First-principles data

MnRh3Ir12 in P4/mmm, No. 123 / DFT (r2SCAN) / net spin moment 0.00 μB/atom
wurtz-stannite Li2CdSiS4 / r²SCAN shifted to the HSE06 gap / absorption threshold for vertical transitions at α = 1 μm⁻¹ 4.17 eV / calculated optical absorption onset relative to Eg 0.31 eV / absorption threshold for vertical transitions at α = 10 μm⁻¹ 4.73 eV / 589 nm absorption coefficient due to k-conserving transitions 0.00 per μm / ideal PCE at 0.5 μm absorber thickness (direct transitions only) 0.0 %
Y2Ni3CuAs4 in P-4m2 / DFT (r2SCAN) / calculated bandgap energy 0.00 eV
RbPdUS3 in Cmcm, No. 63 / r²SCAN+rVV10 / minimum palladium–sulfur bond distance d_min 2.40 angstrom / minimum uranium–sulfur bond distance d_min 2.67 angstrom / minimum rubidium–sulfur bond distance d_min 3.31 angstrom
Ba4PtTi2O10 in Cmce / DFT (r2SCAN) / K/G 2.10 / longitudinal acoustic velocity 5.06 km s⁻¹ / transverse elastic wave velocity vt 2.73 km s⁻¹ / average sound velocity 3.05 km s⁻¹ / θD 368 K / theoretical minimum κL 0.96 W m⁻¹ K⁻¹
Pb4Ti2Ta2O13 in Imm2 / DFT (r2SCAN) / Pb 6s orbital occupancy per atom 1.8 / mean energy of the filled lead 6s states measured from the valence band edge -5.48 eV / Pb 6p orbital occupancy per atom 0.9 / mean energy of the filled lead 6p states measured from the valence band edge -3.05 eV / Ti 3d orbital occupancy per atom 1.9 / mean energy of the filled titanium 3d states measured from the valence band edge -2.89 eV
C14H18CuN4O14 in P-1 / r²SCAN+rVV10 / spin splitting between the valence band edges 0.48 eV / energy of the other spin channel's band edge above the conduction band minimum 1.06 eV
Ag8Si in I4/mmm / DFT (r2SCAN) / E_f 0.10 eV per atom
ZrTa3Co2 in Fmm2, No. 42 / DFT (r2SCAN) / intensity reflection coefficient at 450 nm 56 % / intensity reflection coefficient at 550 nm 58 % / intensity reflection coefficient at 633 nm 62 % / intensity reflection coefficient at 650 nm 62 %
Fr5ClF4 in C2/m, No. 12 / r²SCAN+rVV10 / electron DOS effective mass 0.33 m₀ / electron effective density of states (Nc) at room temperature 4.8e+18 per cm³ / ΔE to next CB 1.36 eV / hole effective mass 12 m₀ / hole DOS mass mdh 15 m₀ / Nv at room temperature 1.5e+21 per cm³
U2S3I2 in C2/m, No. 12 / r²SCAN+rVV10 / hull distance 69 meV per atom / atomisation energy per atom 4.91 eV per atom / mass density 7.37 g/cc / formation enthalpy with spin-orbit coupling -1.457 eV per atom
TiNi4Pt in P6/mmm, No. 191 / DFT (r2SCAN) / volume-normalised absorption cross-section of a small spherical particle in water over 400–700 nm 9.2 μm²/μm³ / volume-normalised absorption cross-section of a small spherical particle in water over 700–1350 nm 2.9 μm²/μm³
Au5SnGe in P4/mmm, No. 123 / DFT (r2SCAN) / product of resistivity and electron mean free path along the least favourable axis 16.7 ×10⁻¹⁶ Ω m²
Sc5C in R-3m, No. 166 / DFT (r2SCAN) / net spin moment 0.39 μB/atom
C9H7N3 in P-1 / r²SCAN+rVV10 / cell volume per atom 10.1 Å³ per atom; vs experiment: volume 10.68 Å³/atom (100 K, diffraction)
LaPd6As4 in P-6m2, No. 187 / DFT (r2SCAN) / average QTAIM charge of La 1.61 e / average QTAIM charge of Pd -0.16 e / average QTAIM charge of As -0.17 e
Ti2RuGe2 in P4/mbm / DFT (r2SCAN) / DOS at EF 0.45 per eV per atom
Ca2YCu4Ge4 in Immm, No. 71 / DFT (r2SCAN) / average QTAIM charge of Ca 1.35 e / average QTAIM charge of Y 1.69 e / average QTAIM charge of Cu -0.20 e / average QTAIM charge of Ge -0.90 e
Lu(NO3)(OH)2 in P21 / hybrid DFT (HSE06) / calculated minimum direct band gap 5.61 eV / calculated fundamental gap including spin–orbit effects 5.56 eV
ordered LaIn0.5Al2.5 in Amm2, No. 38 / DFT (r2SCAN) / volume-normalised absorption cross-section of a small spherical particle in water over 400–700 nm 13 μm²/μm³ / volume-normalised absorption cross-section of a small spherical particle in water over 700–1350 nm 3.6 μm²/μm³
CdI2-type TiTe2 / r²SCAN+rVV10 / shear modulus μ 20.4 GPa / Young modulus 50.1 GPa / Poisson coefficient 0.23 / mass density 6.14 g/cc / modulus of hydrostatic compression 27.7 GPa / universal anisotropy index A^U 1.4; vs experiment: density 6.26 g/cm³ (CdI2 type, X-ray diffraction), bulk modulus 28.6 GPa (1T, CdI2-type trigonal, powder, high-pressure synchrotron XRD)
Sn4Se3S2 in C2/m, No. 12 / r²SCAN+rVV10 / intensity reflection coefficient at 450 nm 51 % / intensity reflection coefficient at 550 nm 45 % / intensity reflection coefficient at 633 nm 39 % / intensity reflection coefficient at 650 nm 38 %
EuRuB in P4/nmm, No. 129 / r²SCAN+rVV10 / ε′(633 nm) 4.0 / optical dielectric constant (imaginary part, 633 nm) 6.6
PaPuO4 in R-3m, No. 166 / DFT (r2SCAN) / hull distance 0.0 meV per atom / atomisation energy per atom 7.37 eV per atom / mass density 10.99 g/cc / formation enthalpy with spin-orbit coupling -3.870 eV per atom
KCa2PuO6 in R3, No. 146 / r²SCAN shifted to the HSE06 gap / static index of refraction (electronic only) 1.99 / electronic dielectric constant 3.98 / index of refraction at 589 nm 2.08 / double refraction at long wavelengths 0.025 / Δn(589 nm) 0.027 / Abbe number (νd) 14
CsCd4As3 in R-3m, No. 166 / r²SCAN+rVV10 / DOS at EF 0.013 per eV per atom
Fr2ZnF5 in P4/mmm, No. 123 / hybrid DFT (HSE06) / calculated minimum direct band gap 1.58 eV / calculated fundamental gap including spin–orbit effects 1.58 eV
Ta3Fe2Ru in P4/mmm, No. 123 / DFT (r2SCAN) / CIE 1976 lightness 78 / a* value 1 / b* (CIELAB color) 2 / C* 2
NH4CoPO4·H2O in Pnma, No. 62 / r²SCAN+U+rVV10 / mass density 2.72 g/cc; vs experiment: NH4CoPO4(H2O) (orthorhombic, Pmn21): density 2.66 g/cm³
Pd14AuZn in Amm2, No. 38 / DFT (r2SCAN) / total ms (with SOC) 3.69 μB per formula unit
BaSrVS4 in P21/m, No. 11 / DFT (r2SCAN) / average spin moment per V atom including induced moments 1 Bohr magnetons
ThRh2Ga in P63/mmc / DFT (r2SCAN) / product of resistivity and electron mean free path along the least favourable axis 18.9 ×10⁻¹⁶ Ω m²